First-principles data

At the PBEsol level, cadmium mercury telluride (CdHgTe2) in #115 shows an elastic tensor component C44 of 19.68 GPa, a ν (Hill average) of 0.351, a longitudinal wave speed cL in a polycrystal of 2.958 km s⁻¹, a transverse acoustic velocity vT in polycrystalline form of 1.418 km s⁻¹ and a Debye temperature ΘD from the average sound velocity of 145.9 K.
According to r2SCAN+rVV10, Fe2ZrSi2 in I4/mmm has a density of states N(E) averaged over approximately EF ± 0.2 eV of 0.556 states/eV per atom.
At the optB88-vdW level, iridium (under biaxial strain of -1.5% in the (001) plane) shows an in-plane ρλ product of 3.767 10⁻¹⁶ Ω m², a c-axis resistivity–mean free path product of 3.479 10⁻¹⁶ Ω m², an E_strain of 12.48 meV per atom and a direction-averaged in-plane stress σip (positive for tension) of -9.336 GPa.
At the PBEsol level, LiScS2 in R-3m shows a V/N of 17 Å³/atom.
At the HSE06@PBE level, elpasolite caesium sodium bismuth chloride shows a calculated band gap of 4.7 eV. As measured, it has an optical gap of 3.1 eV (powder, diffuse reflectance).
At the LDA level, nickeline (nickel monoarsenide) in #194 shows a formation enthalpy of -0.3 eV atom⁻¹. When it is measured, the formation enthalpy is -73.291 kJ/mol (single crystal, 298.15 K).
At the PBEsol level, rubidium lithium oxide (RbLiO) in #129 (remark: without LO-TO splitting) shows a highest optical phonon frequency at Γ of 563 cm-1.
According to PBEsol, MoAl2 intermetallic in #123 has an in-plane ρλ product of 14.93 10⁻¹⁶ Ω m² and a c-axis resistivity–mean free path product of 16.55 10⁻¹⁶ Ω m².
According to LDA, Ru3Ag in P4/mmm has a formation enthalpy of 0.4 eV atom⁻¹.
According to r2SCAN, PtCu2Al intermetallic in #225 has a V/N of 13 Å³/atom.
According to PBEsol, sodium zinc phosphide (NaZnP) in #129 (remark: without LO-TO splitting) has a highest optical phonon frequency at Γ of 296 cm-1.
At the PBEsol level, mercuric hydride in #136 shows a lowest q = 0 optical phonon frequency ν_opt (minus sign if imaginary) of 30.70 cm-1.